{"compound": "Ru", "space_group": "Fm-3m", "method": "DFT (PBEsol)", "average volume per atom [Å³/atom]": 13.4, "observed": "Ru (P63/mmc): volume 13.55 Å³/atom (diffraction)"}
{"compound": "Sn2HfTiO6", "space_group": "Amm2", "system": "+1.2% uniaxial strain along [001]", "method": "DFT (PBEsol)", "theoretical minimum direct band gap [eV]": 1.938}
{"compound": "K2TeOF4", "space_group": "Cmcm, No. 63", "method": "r2SCAN meta-GGA", "electron effective mass m* [m₀]": 1.60}
{"compound": "WSiC2", "space_group": "P63mc, No. 186", "system": "under biaxial strain of -1% in the (0001) plane", "method": "DFT (PBE)", "wavenumber of the lowest-lying optical phonon at the Brillouin zone centre (negative if imaginary) [cm⁻¹]": 59.62}
{"compound": "ordered In0.5Ga0.5AlO3", "space_group": "R3, No. 146", "system": "-2% axial strain in the [0001] direction", "method": "DFT (PBEsol)", "E_strain [meV atom⁻¹]": 3.641, "tension-positive uniaxial stress [GPa]": -5.727}
{"compound": "MgSO4", "space_group": "Cmcm", "system": "-0.5% biaxial strain in the (001) plane", "method": "rev-vdW-DF2", "electron effective mass m* [m₀]": 0.49}
{"compound": "WTa2HfC4", "space_group": "R3m, No. 160", "system": "under biaxial strain of -3% in the (0001) plane", "method": "DFT (PBEsol)", "D(E) averaged from about 0.4 eV below to about 0.4 eV above EF [states/eV per atom]": 0.296, "E_strain [meV atom⁻¹]": 42.50, "⟨σ∥⟩ (tension positive) [GPa]": -20.97}
{"compound": "BiIn6Au2", "space_group": "P-3m1, No. 164", "method": "DFT (PBEsol)", "mass density [g/cm3]": 9.109, "average nearest-neighbor distance [Å]": 2.874, "a-axis length [Å]": 4.702, "unit-cell parameter c [Å]": 24.59, "mean bond length between the Bi site and its 8 nearest neighbours [Å]": 3.202}
{"compound": "Hf3CaSr2O9", "space_group": "P4/mmm, No. 123", "method": "r2SCAN+D3(BJ)-ATM", "average volume per atom [Å³/atom]": 13.8}
{"compound": "ordered Zr0.8Hf0.2O2", "space_group": "R-3m, No. 166", "system": "under 8 GPa", "method": "DFT (PBEsol)", "relative change in volume ΔV/V0 [%]": -2.886}
{"compound": "ordered In0.5Al0.5P0.5As0.5", "space_group": "P3m1, No. 156", "method": "r2SCAN meta-GGA", "theoretical band gap Eg [eV]": 1.74}
{"compound": "tetragonal stannous fluoride", "system": "under biaxial strain of -1% in the (001) plane", "method": "DFT (PBEsol)", "theoretical minimum direct band gap [eV]": 3.650}
{"compound": "VInCsF5", "space_group": "Imma, No. 74", "method": "PBE+U", "theoretical gap between occupied and unoccupied bands at the sampled k-points (may overestimate the band gap, reported as 0 below 0.1 eV) [eV]": 0.19}
{"compound": "Ca2BiTaO6", "space_group": "I4/m", "system": "at 2.5 GPa", "method": "MACE-MPA-0 (machine-learned potential)", "average volume per atom [Å³/atom]": 14.3}
{"compound": "ordered Mo0.75W0.25S2", "space_group": "Imm2, No. 44", "system": "+1.5% axial strain in the [100] direction", "method": "PBE+D3(BJ)", "hole effective mass (harmonic mean over directions) [m₀]": 0.672, "E_strain [meV atom⁻¹]": 2.483, "tension-positive uniaxial stress [GPa]": 3.149}
{"compound": "MoHfS4", "system": "ultrathin sheet, biaxial strain ε∥ = +1.5%", "method": "r2SCAN meta-GGA", "electron affinity [eV]": 6.34}
{"compound": "LiNbO3 (lithium niobate)", "space_group": "C2/m, No. 12", "system": "ε = +1.6% along [100], all other strain components zero", "method": "MACE-MPA-0 (machine-learned potential)", "E_strain [meV atom⁻¹]": 1.547, "tension-positive uniaxial stress [GPa]": 2.419}
{"compound": "ordered Ga0.2Al0.8P", "space_group": "Imm2, No. 44", "system": "same cell size and shape as GaAl4As5", "method": "PBE0@PBE", "theoretical band gap Eg [eV]": 3.04}
{"compound": "Ruddlesden–Popper V2Sr3O7", "system": "-1% axial strain in the [001] direction", "method": "DFT (PBEsol)", "D(E) averaged from about 0.4 eV below to about 0.4 eV above EF [states/eV per atom]": 0.304, "E_strain [meV atom⁻¹]": 1.100, "tension-positive uniaxial stress [GPa]": -2.412}
{"compound": "ordered MoS0.75Te1.25", "space_group": "Cm, No. 8", "system": "-1.5% axial strain in the [100] direction", "method": "r2SCAN+rVV10", "theoretical band gap Eg [eV]": 0.25}
{"compound": "Se (selenium)", "space_group": "R-3m, No. 166", "system": "under 1 GPa", "method": "PBE+D3(BJ)", "remark": "doubtful", "H − H(P3221) [meV atom⁻¹]": 89.55}
{"compound": "GdAlO3 (gadolinium aluminate)", "space_group": "P3m1, No. 156", "method": "rigid-ion Morse (force field)", "remark": "doubtful: it relaxed to a cell whose proportions differ from the given one's by over 8%", "bulk modulus B0 [GPa]": 112, "observed": "GdAlO3 (orthorhombic perovskite, Pnma): bulk modulus 191 GPa (single crystal, single-crystal XRD)"}
{"compound": "W4ZrC5", "space_group": "P-6m2, No. 187", "method": "MACE-MPA-0 (machine-learned potential)", "wavenumber of the lowest-lying optical phonon at the Brillouin zone centre (negative if imaginary) [cm⁻¹]": 69.20}
{"compound": "BaTiO3 (barium titanate)", "space_group": "Amm2, No. 38", "method": "DFT (PBEsol)", "remark": "without LO-TO splitting", "highest optical phonon frequency at Γ [cm⁻¹]": 513, "observed": "highest zone-centre phonon 532 cm⁻¹ (Raman scattering)"}